{"compound": "SiH4 adsorbed on α-quartz SiO2(10-10) with 7.6 vicinal silanols per nm²", "system": "coverage 0.76 per nm², intact", "method": "HSE06-D3//r2SCAN+rVV10", "remark": "the same calculation in r2SCAN+rVV10 missed its lab check", "adsorption energy (negative if bound) [eV]": -0.24}
{"compound": "rutile TiO2", "space_group": "P42/mnm", "system": "Cu on Ti's site, charge -2, spin 1/2, about C2h symmetry, nucleus: Cu with 6 O at 1.97 to 2.10 Å, part of the defect and with the most spin", "method": "DD-PBE0 on HSE06 geometries", "remark": "not checked against measurements", "quadrupole coupling eQVzz/h of ⁶³Cu [MHz]": -117}
{"compound": "Ga(tBu)3 adsorbed on bare Cu(111)", "system": "coverage 0.67 per nm², intact", "method": "vdW-DF2", "remark": "the same calculation in r2SCAN+rVV10 missed its lab check", "adsorption energy (negative if bound) [eV]": -0.73}
{"compound": "sinoite (disilicon dinitride oxide)", "system": "antisite oxygen on the nitrogen sublattice next to a nitrogen vacancy defect (O_N–Vac_N), charge +1, spin 1/2, about C1 symmetry, nucleus: Si with 1 O at 1.61 Å and 2 N at 1.70 to 1.72 Å, with the most spin", "method": "r2SCAN on HSE06 geometries", "remark": "this charge is never the stable one", "net spin on the atom (in its Voronoi cell) [electrons]": 0.281}
{"compound": "pristine tungsten (110) substrate", "system": "reacted Ti(NMe2)4 (split into C8H23N4Ti (on W) and H (on W)), coverage 0.88 per nm²", "method": "r2SCAN on r2SCAN+rVV10 geometries", "remark": "other products may be lower", "work function with the adsorbate [eV]": 3.01}
{"compound": "gaseous GaMePh", "system": "name: methyl(phenyl)gallium", "method": "ωB97X-D3(BJ)", "shortest Ga-C distance (center to ligand) [Å]": 1.981, "longest Ga-C distance (center to ligand) [Å]": 1.990, "C-Ga-C angle [degrees]": 117}
{"compound": "gaseous SnCl2(SMe2)", "system": "name: dichloro(dimethyl sulfide)tin", "method": "binary-encounter-Bethe (BEB) theory on Hartree-Fock orbitals with an ωB97M-V threshold", "remark": "not checked against measurements", "peak total electron-impact ionization cross section [Å²]": 19.4, "electron energy at the peak of the ionization cross section [eV]": 66}
{"compound": "the gas-phase dissociative electron attachment e⁻ + Hf(NMe2)(OH)2 → Hf(OH)2⁻ + NMe2", "method": "B2GP-PLYP-D3(BJ)//ωB97X-D3(BJ)", "remark": "not checked against measurements", "thermochemical threshold energy at 0 K [eV]": 3.69}
{"compound": "gaseous PtOF2", "system": "name: difluorooxoplatinum", "method": "ωB97X-D3(BJ)", "harmonic wavenumber (mode 1 of 6 in ascending order) [cm-1]": 129, "harmonic wavenumber (mode 2 of 6 in ascending order) [cm-1]": 177, "harmonic wavenumber (mode 3 of 6 in ascending order) [cm-1]": 213, "harmonic wavenumber (mode 4 of 6 in ascending order) [cm-1]": 628, "harmonic wavenumber (mode 5 of 6 in ascending order) [cm-1]": 645, "harmonic wavenumber (mode 6 of 6 in ascending order) [cm-1]": 917}
{"compound": "gas-phase dissociation AlMe2Cl⁺ → AlMe2⁺ + Cl", "method": "ωB97M-V//ωB97X-D3(BJ)", "remark": "not checked against measurements", "dissociation energy at 0 K [eV]": 1.86}
{"compound": "bromine–iridium neutral-atom pair in isolation", "system": "lowest electronic state found, relative to the separate atoms", "method": "scalar-relativistic LDA", "remark": "not checked against measurements", "interaction energy (0.35 Å apart) [eV]": 9172.5, "interaction energy (0.4 Å apart) [eV]": 6295.5, "interaction energy (0.45 Å apart) [eV]": 4439.4, "interaction energy (0.5 Å apart) [eV]": 3162.1, "interaction energy (0.6 Å apart) [eV]": 1654.9, "interaction energy (0.7 Å apart) [eV]": 933.3}
{"compound": "magnesium- and vanadium-codoped wurtzite AlN, with 4.17% and 2.08% of cation sites occupied, respectively", "system": "stress-free, one quasi-random Al45Mg2VN48 cell", "method": "LDA", "remark": "not checked against measurements", "lattice constant a [Å]": 3.101, "lattice constant c [Å]": 4.949}
{"compound": "interstitial C at the asymmetric Σ51 (1 -4 0)/(-10 -2 7) GB (48.9°) in bcc Mo", "system": "site ranked 3 of 123 from the most stable by a learned potential, 0.81 solute atoms per nm²", "method": "PBEsol", "remark": "not checked against measurements", "segregation energy from its most stable site in bulk Mo (negative if bound) [eV]": -2.31}
{"compound": "dissociative ionization of gas-phase AlClI by electron impact to give AlI⁺ + Cl + 2e⁻", "method": "B2GP-PLYP-D3(BJ)//ωB97X-D3(BJ)", "remark": "not checked against measurements", "thermochemical threshold energy at 0 K [eV]": 11.69}
{"compound": "surface reaction SiI3N(C(CH3)(NCH(CH3)2))(CH(CH3)2)(ads) → SiI2N(C(CH3)(NCH(CH3)2))(CH(CH3)2)(ads) + I(ads) on NiSi2(111) (Si termination)", "method": "harmonic transition-state theory on RPBE//rev-vdW-DF2", "remark": "a lower, chelated state may have been missed; the barrier may be too low, as DFT didn't follow the whole path; the reactant is unbound in this method, so this means little", "log10 of the forward rate constant in s⁻¹ (200 °C)": 7.3, "log10 of the forward rate constant in s⁻¹ (300 °C)": 8.2, "log10 of the forward rate constant in s⁻¹ (400 °C)": 8.9}
{"compound": "reactant complex for MoOCl4 + cyclo[OSiH2OSiH2OSiH2] → MoO(OSiH2OSiH2OSiH2Cl)Cl3 in the gas phase", "system": "singlet; second reactant: a molecular model of a siloxane ring of three Si; surface modeled: silica", "method": "PBE0-D3(BJ)//ωB97X-D3(BJ)", "remark": "not checked against measurements", "enthalpy at 298 K relative to the separated reactants [kJ/mol]": -37.2}
{"compound": "C segregants at the asymmetric 52.2° Σ75 (3 -4 0)/(2 -11 10) grain boundary in fcc Ir", "system": "lowest arrangement found, 3.61 solute atoms per nm²", "method": "r²SCAN", "shortest C-Ir distance [Å]": 1.94, "mean Bader charge of the C solute atoms [e]": -0.51, "mean Voronoi volume of the C solute atoms [Å³]": 11.2}
{"compound": "clean TiN(100) surface", "system": "reaction [C2H3O2]* + Mo(PhEt)2 → [C2H3O2]Mo(PhEt)* + PhEt (Mo(PhEt)2 = bis(ethylbenzene)molybdenum) at a full inhibitor layer of acetic acid (bound by AcOH → C2H3O2* + ½ H2; 5.6 per nm²), less one molecule per cell,, 1.78 nm² cell, gas at 10 Pa", "method": "transition-state theory on rev-vdW-DF2//r2SCAN+rVV10", "remark": "not checked against measurements; from a constrained structure, not a true saddle; with estimated vibrations", "log10 of the rate constant of the reaction from the adsorbed state in s⁻¹ (250 °C)": -19.3}
{"compound": "H-terminated 4H-SiC(0001) (one H per surface Si atom)", "system": "band of the Si-H stretch of SiH bonded to three C (4 modes per cell) at the reacting site before the step Si-H* + SiMe3(NMe2) → Si-SiMe3* + HNMe2, 1.0 nm² cell", "method": "r2SCAN+rVV10", "remark": "not checked against measurements", "infrared intensity (per cell, field normal to the surface) [km/mol]": 68}
{"compound": "H/Si(001)-(2×1) with unrebonded SB-type steps", "system": "reaction SiH3(g) + H* → SiH4(g) (abstraction by a radical) at a surface Si atom at a step's edge, 4.73 nm² cell", "method": "rev-vdW-DF2//r2SCAN+rVV10", "remark": "not checked against measurements", "reaction energy (from the separated reactants to the separated products) [eV]": -0.55, "reaction energy (from the separated reactants to the adsorbed products, before desorption) [eV]": -0.76, "desorption energy of the gaseous product [eV]": 0.22}
{"compound": "calcium–antimony neutral-atom pair in isolation", "system": "lowest electronic state found, relative to the separate atoms", "method": "scalar-relativistic ωB97M-V", "remark": "not checked against measurements", "interaction energy (0.6 Å apart) [eV]": 1028.5, "interaction energy (0.7 Å apart) [eV]": 606.6, "interaction energy (0.8 Å apart) [eV]": 380.2, "interaction energy (0.9 Å apart) [eV]": 250.9, "interaction energy (1 Å apart) [eV]": 171.1, "interaction energy (1.1 Å apart) [eV]": 117.9}
{"compound": "reactant complex of the gas-phase ligand exchange Ir(MeCp)(cod) + AlH3 → IrH(cod) + AlH2(MeCp)", "system": "singlet; cod: 1,5-cyclooctadiene", "method": "ωB97X-D3(BJ)", "Al-C distance (bond that the reaction forms) [Å]": 2.83, "Al-C Mayer bond order (bond that the reaction forms)": 0.10}
{"compound": "BaMgSi", "space_group": "P4/nmm", "experiment": "a = 4.61, c = 7.87 Å (diffraction)", "method": "r²SCAN", "lattice constant a [Å]": 4.649, "lattice constant c [Å]": 7.866}
{"compound": "InF3 (01-12) surface", "system": "ligand transfer F* + BCl3 → Cl* + BFCl2, which hands Cl to a top In atom (originally bonded to 6 F), 1.17 nm² cell", "method": "transition-state theory on r2SCAN+rVV10", "remark": "this method missed its lab check on barriers; a lower path may exist; the saddle may be that of another motion", "log10 of the rate of crossing the barrier in s⁻¹ (from the gas at 1 Torr, per free site, 350 °C)": 4.3, "log10 of the rate constant of crossing the barrier in s⁻¹ (from the adsorbed state, 150 °C)": 11.4, "log10 of the rate constant of crossing the barrier in s⁻¹ (from the adsorbed state, 250 °C)": 11.7, "log10 of the rate constant of crossing the barrier in s⁻¹ (from the adsorbed state, 350 °C)": 12.0}